Within r²SCAN, GaIn4As5 (space group #160) is found to have a lattice constant a of 4.260 Å, a lattice constant c of 52.24 Å, a density of 5.483 g/cm³ and a mean distance to the nearest neighbour of 2.585 Å.
L21 GaCo2Ta was studied in r²SCAN, where its lattice constant a equals 5.912 Å, its density equals 11.85 g/cm³, its mean distance to the nearest neighbour equals 2.560 Å, its shortest distance from Ta to its first shell of neighbours equals 2.560 Å and its longest distance from Ta to its first shell of neighbours equals 2.560 Å. Experiment gives it a = 5.923 Å (diffraction).